| compound | symmetry | system | theory | remark | result | measured |
|---|---|---|---|---|---|---|
| C3H12AlN | R3m | at 1 GPa | HSE06+D3 | - | unit-cell edge length a 8.930 Å; unit-cell edge length c 6.361 Å; ρ_calc 1.010 g cm⁻³; average nearest-neighbor distance 1.231 Å; shortest bond length from N to its first coordination sphere 1.470 Å; longest center-to-vertex distance in the N coordination polyhedron 1.470 Å | - |
| Fe3ZnGe2 | P6/mmm | - | DFT (LDA) | - | theoretical bandgap 0.00 eV | - |
| Zr3SiP | Cmcm | - | DFT-PBEsol | - | bulk elastic modulus 127 GPa | - |
| Ir2AgRu4 | Imm2 | 6 GPa | DFT-PBEsol | - | DOS within ~0.2 eV of EF 0.936 states/eV per atom | - |
| Sr3Au2Sn3Pb | P1 | Cm order with 33% unlike pairs | DFT-PBEsol | - | unit-cell edge length a 4.874 Å; b-axis length 6.281 Å; unit-cell edge length c 9.376 Å; ρ_calc 7.954 g cm⁻³; average nearest-neighbor distance 2.934 Å | - |
| MgS | P63mc | - | DFT-r2SCAN | - | mean atomic volume 22.6 Å3/atom | MgS (Fm-3m): volume 17.61 Å³/atom (diffraction) |
| ZrNb3FeN5 | Imm2 | - | WC | doubtful: it includes the strain energy of another functional's geometry | E_f -1.29 eV atom⁻¹ | - |
| RbCuWO4 | I-4 | +3% biaxial strain parallel to (001), zero out-of-plane strain | DFT-HSE06 | - | theoretical minimum vertical band gap 3.559 eV; strain energy 4.038 meV per atom; avg. in-plane stress (+ = tension) 1.276 GPa | - |
| TaW4Ru4 | I4/mmm | - | optB88-vdW | - | theoretical bandgap 0.00 eV | - |
| Rh4NiCu | P3m1 | - | DFT-PBEsol | - | mean atomic volume 12.9 Å3/atom | - |
| NbPt6Sn | P4/mmm | - | DFT-PBEsol | without LO-TO splitting | ω_max(Γ) 211 cm-1 | - |
| Mg4Sc6HfZr | I4/mmm | - | DFT-HSE06 | - | theoretical bandgap 0.00 eV | - |
| TlInBiH | P3m1 | - | DFT (LDA) | - | lowest Γ-point phonon frequency excluding acoustic modes (imaginary reported as negative) 45.06 cm-1 | - |
| AlGaN2 | P3m1 | +2.4% uniaxial strain along [0001] | SCAN | - | mean atomic volume 11.2 Å3/atom | - |
| Li3NbO4 | C2/m | - | GW (G₀W₀@r2SCAN) | - | theoretical bandgap 4.32 eV | - |
| PbHgS2 | P4/mmm | - | DFT-PBEsol | - | DOS within ~0.2 eV of EF 0.300 states/eV per atom | - |
| Rb2PdH6 | Fm-3m | - | DFT-r2SCAN | - | E_f -0.29 eV atom⁻¹ | - |
| LaTa2Si2C | P4/mmm | - | DFT-HSE06 | - | DOS within ~0.2 eV of EF 0.391 states/eV per atom | - |
| Mg2Sc2Pt3 | R-3m | - | PET-OMat-S (machine-learned potential) | - | mean atomic volume 18.9 Å3/atom | - |
| C4H12Sb10S8 | P-1 | 2 GPa | HSE06+D3 | doubtful: the cell isn't fully relaxed | theoretical bandgap 1.27 eV | - |
| MnAu2Ga | Pmmm | - | TM | doubtful: it includes the strain energy of another functional's geometry | E_f -0.12 eV atom⁻¹ | - |
| TlYbBr3 | Pm-3m | - | HSE06+BSE | - | refractive index n at 589 nm with electron-hole interaction 2.189 | - |
| CaPt2AlSn | P4/nmm | -1% uniaxial strain along [110] | WC | - | DOS within ~0.2 eV of EF 0.564 states/eV per atom | - |
| BaBF5 | Pmn21 | +1.5% biaxial strain in the (001) plane, other dimensions held | DFT-HSE06 | - | theoretical bandgap 9.66 eV | - |
| In4GaN4As | I-4m2 | - | MS0 | - | DOS within ~0.2 eV of EF 0.131 states/eV per atom | - |
| CdZn3Se2Te2 | R3m | - | DFT-HSE06 | - | theoretical bandgap 0.00 eV | - |
| ZrV2C | Cmcm | +1.2% equibiaxial strain in (010) | DFT-r2SCAN | - | mean atomic volume 13.1 Å3/atom | - |
| YSn3 | Pm-3m | in the unit cell of USn3 | DFT-PBEsol | - | bulk elastic modulus 87 GPa | - |
| Sn3MgS4 | Pm-3m | - | DFT (LDA) | - | DOS within ~0.2 eV of EF 0.087 states/eV per atom | - |
| Sr2Mg2SiGe | Pmc21 | - | DFT-HSE06 | - | onset energy of strong light absorption (abs. coeff. 10/μm) 1.602 eV; spectral reflectance at 589 nm 50.42 %; absorption index k at 589 nm 2.214; n(193 nm) 0.920; absorption index k at 193 nm 1.885 | - |
| C7H5Br2NO2 | P-1 | uniaxially strained by -2% along [001] | r2SCAN+rVV10 | - | mean atomic volume 11.8 Å3/atom | unstrained C7H5Br2NO2 (P-1): volume 12.35 Å³/atom (293 K, diffraction) |
| MoSeTe | C2/m | - | TM | doubtful: it includes the strain energy of another functional's geometry | energy relative to the P1 phase -53.69 meV per atom | - |